Computed values

| formula | symmetry | case | theory | remark | result | measured |
|---|---|---|---|---|---|---|
| anatase-type tin dioxide | - | - | PBE+D3 | - | V/N 14.0 Å³/atom | SnO2 (P42/mnm): volume 11.97 Å³/atom (diffraction) |
| B1 scandium arsenide | - | - | DFT (PBE) | without LO-TO splitting | maximum zone-center phonon frequency (no LO-TO splitting) 233 cm^-1 | - |
| tungsten platinum sulfide WPtS₄ | C2/m, #12 | - | PBE+D3(BJ) | - | mean bond length between the W site and its 6 nearest neighbours 2.410 Å | - |
| copper tin oxide CuSn₃O₄ | P4mm, #99 | under 1.5 GPa pressure | r2SCAN+rVV10 | - | calculated band gap 0.00 eV | - |
| InGa2AlSe6 | R3 | +1.6% biaxial strain in the (0001) plane | DFT (PBEsol) | doubtful | average DOS within approximately ±0.2 eV of the Fermi level 0.016 states/eV per atom | - |
| Sr2HfSnO6 | I4/m | - | DFT (PBE) | - | V/N 13.8 Å³/atom | - |
| rhombohedral barium titanate | - | +2% biaxial strain parallel to (0001) | PET-OMat-S (machine-learned potential) | - | energy difference ΔE with respect to the unstrained lattice 8.543 meV atom⁻¹; mean in-plane stress σ_∥ (positive = tensile) 4.784 GPa | - |
| HfZrSe₂Te₂ | P3̄m1, #164 | - | r2SCAN+D3(BJ) | - | V/N 27.9 Å³/atom | - |
| iron cobalt boride FeCoB₂ | Pmn2₁, #31 | +0.75% biaxial strain parallel to (001) | DFT (PBE) | - | longest B–neighbour distance in the first coordination sphere 1.816 Å; ε_zz (z normal to the (001) plane) -0.597 % | - |
| lead hafnium titanium oxide Pb₃HfTi₂O₉ | Cmmm, #65 | - | MACE-MPA-0 (machine-learned potential) | - | lowest optical phonon frequency at Γ (imaginary shown as negative) -179.8 cm^-1 | - |
| AgAl₃ intermetallic | P6̄m2, #187 | - | DFT (PBEsol) | doubtful | average DOS within approximately ±0.2 eV of the Fermi level 0.435 states/eV per atom; mean Fermi speed 8.128 10⁵ m/s | - |
| B₄Al₄NP₇ | Cm, #8 | - | PBE+D3(BJ) | - | formation energy -0.22 eV atom⁻¹ | - |
| GaAlNP | Pmm2, #25 | ε_[100] = -0.75%, uniaxial | PET-OMAD-S (machine-learned potential) | - | V/N 15.0 Å³/atom | - |
| lanthanum lutetium tantalum oxide LaLuTa₂O₈ | C2, #5 | +2% biaxial strain parallel to (001) | DFT (PBE) | - | V/N 13.3 Å³/atom | - |
| Hf2Zr3O10 | C2/m | - | DFT (PBEsol) | - | V/N 10.7 Å³/atom | - |
| zirconium titanium niobium nitride Zr₂Ti₂NbN₅ | Immm, #71 | -1.5% biaxial strain parallel to (100) | vdW-DF-cx | - | calculated band gap 0.00 eV | - |
| cubic lead titanate | - | - | DFT (r2SCAN) | - | calculated E_g (direct) 1.923 eV | - |
| ordered RuGe₀.₅Si₀.₅ | P2₁, #4 | - | DFT (PBEsol) | - | d_min(Ge–first shell) 2.431 Å; longest Ge–neighbour distance in the first coordination sphere 2.995 Å | - |
| ordered W₀.₂₅Mo₀.₇₅Te₂ | P6̄m2, #187 | ε_[11̄00] = +1%, uniaxial | rVV10 | - | V/N 26.7 Å³/atom | - |
| Hf₃Ni₄ intermetallic | R3̄, #148 | - | PET-OMat-S (machine-learned potential) | - | elastic stiffness constant C44 40.02 GPa | - |
| W₂CoAl₅ intermetallic | P4/mmm, #123 | - | DFT (r2SCAN) | - | average DOS within approximately ±0.2 eV of the Fermi level 0.305 states/eV per atom; spin polarization near the Fermi level -63.42 %; maximum spin magnetic moment on a single atom 1.679 μB | - |
| germanium selenide | - | two-dimensional (2D) nanosheet, -1.5% equibiaxial in-plane strain | hybrid DFT (HSE06) | - | calculated E_g (direct) 1.476 eV | - |
| WC-type niobium nitride | - | +0.75% biaxial strain parallel to (0001) | DFT (PBEsol) | without LO-TO splitting | maximum zone-center phonon frequency (no LO-TO splitting) 539 cm^-1 | - |
| SnSi5Ge6 | Pm | - | DFT (r2SCAN) | - | formation energy 0.05 eV atom⁻¹ | - |